| Formula | Symmetry | Case | Functional | Remark | Result | measured |
|---|---|---|---|---|---|---|
| Sn2GeSiO8 | Pmmm, #47 | +1.6% [100] uniaxial strain, lateral dimensions fixed | DFT-PBE | - | hole mass (harmonic mean over directions) 1.647 m_e; energy relative to the unstrained cell 3.241 meV/atom; uniaxial stress, positive in tension 6.356 GPa | - |
| SrCaTi2O6 | I-42m, #121 | -1% uniaxial deformation along [110] | DFT-PBE | - | energy relative to the unstrained cell 0.531 meV/atom; uniaxial stress, positive in tension -1.917 GPa | - |
| Ta2Nb3N5 | C2/m, #12 | under an applied pressure of 8 GPa | SevenNet-l3i5 (machine-learned potential) | - | volume 11 Å³ per atom | - |
| In3N2As | P3m1, #156 | - | DFT-PBE | - | bulk modulus 81 GPa | - |
| CdZnSSe | R3m, #160 | (0001)-plane biaxial strain: +0.5% | PBEsol+U | - | computed smallest direct gap 0.711 eV | Cd0.5Zn0.5S0.5Se0.5 (wurtzite, P63mc): band gap 2.45 eV (film, 300 K, optical transmission) |
| Sr2TiMnO6 | P4/mmm, #123 | +1% uniaxial deformation along [100] | DFT (LDA) | not the ground state | magnetic moment 0.3 μB per atom | - |
| BiSbS3 | - | 2D form, in-plane strain: +1.6%, biaxial | HSE06@PBE | doubtful | ionization energy 6.4 eV | - |
| Nb3C2 | Pnma, #62 | - | MACE-MPA-0 (machine-learned potential) | - | shear modulus (Hill average) 93.49 GPa; Young's modulus (Hill average) 249.3 GPa; Poisson's ratio (Hill average) 0.333; longitudinal speed of sound in a polycrystal 6.828 km/s; transverse speed of sound in a polycrystal 3.413 km/s; elastic Debye temperature 490.8 K | - |
| InGaS2 | R3m, #160 | - | DFT (LDA) | without LO-TO splitting | highest zone-center phonon 335 cm⁻¹ | - |
| Si4C | Cm, #8 | (0001)-plane biaxial strain: -0.5% | DFT-r2SCAN | - | lattice constant a 6.086 Å; lattice constant b 3.511 Å; lattice constant c 14.93 Å; density 2.613 g/cm³; mean distance to the nearest neighbour 2.090 Å; shortest distance from C to its first shell of neighbours 1.885 Å | - |
| rhombohedral perovskite KNbO3 | - | - | DFT-PBE | - | volume 13 Å³ per atom | KNbO3 (P4mm): volume 12.98 Å³/atom (diffraction) |
| LiCa2LaTi4O12 | I4/mmm, #139 | - | DFT (LDA) | - | computed band gap 1.9 eV | - |
| WMo3S6Se2 | Cm, #8 | under an applied pressure of 2 GPa | r²SCAN+rVV10 | doubtful | electron effective mass 0.54 electron masses | - |
| Pb3Se2Te | Immm, #71 | -2.4% uniaxial deformation along [010] | GFN1-xTB (tight binding) | - | volume 27 Å³ per atom | - |
| Sn3SiC4 | P-43m, #215 | (001)-plane biaxial strain: -2.4% | DFT-HSE06 | - | computed smallest direct gap 2.268 eV | - |
| InAlO3 | R32, #155 | - | MACE-MPA-0+D3(BJ) (machine-learned potential) | - | shear modulus (Hill average) 89.64 GPa; Young's modulus (Hill average) 233.1 GPa; elastic constant C11 345.8 GPa; elastic constant C12 163.9 GPa; elastic constant C13 116.6 GPa; elastic constant C33 283.3 GPa | - |